Calculations on CdGaSbTe in No. 31 (gap: HSE06, wavelength: 589, thickness: 500) with r2SCAN with independent particles and HSE06's gap, at long wavelengths yield a n(0) (IPA) of 3.22 and a static birefringence Δn (IPA) of 0.055.
Calculations on MgTa2O6 (magnesium tantalate) in No. 60 (gap: HSE06, wavelength: 800, thickness: 500) with r2SCAN with independent particles and HSE06's gap, at long wavelengths yield a n(0) (IPA) of 2.03 and a static birefringence Δn (IPA) of 0.067. Experiment gives MgTa2O6 (P42/mnm) a refractive index of 2.07 (in the basal plane, direct focusing in a polarizing microscope).
Calculations on Ba3Ga4O9 in No. 2 (gap: HSE06, wavelength: 589, thickness: 500) with r2SCAN with independent particles and HSE06's gap, at long wavelengths yield a n(0) (IPA) of 1.762 and a static birefringence Δn (IPA) of 0.023.
With r2SCAN+U with independent particles and HSE06's gap, at long wavelengths, we obtain for Mn5O8 in No. 12 (gap: HSE06, wavelength: 589, thickness: 50) a n(0) (IPA) of 2.47 and a static birefringence Δn (IPA) of 0.173.
Calculations on Ba2MgH6 in No. 164 (gap: G0W0, wavelength: 589, thickness: 500) with r2SCAN with independent particles and G0W0's gap, at long wavelengths yield a n(0) (IPA) of 1.95 and a static birefringence Δn (IPA) of 0.017.
Calculations on A-site-ordered perovskite NdCu3Fe4O12 (gap: HSE06, wavelength: 589, thickness: 50) with r2SCAN+U with independent particles and HSE06's gap, at long wavelengths yield a n(0) (IPA) of 2.84 and a static birefringence Δn (IPA) of 0.000.
With r2SCAN with independent particles and HSE06's gap, at long wavelengths, we obtain for zircon-type lutetium orthovanadate in No. 141 (gap: HSE06, wavelength: 589, thickness: 500) a n(0) (IPA) of 2.07 and a static birefringence Δn (IPA) of 0.159.
With r2SCAN+U with independent particles and r2SCAN+U's gap, at long wavelengths, we obtain for RaV13O18 in No. 1 (gap: own, wavelength: 227, thickness: 500) a n(0) (IPA) of 3.02 and a static birefringence Δn (IPA) of 0.802.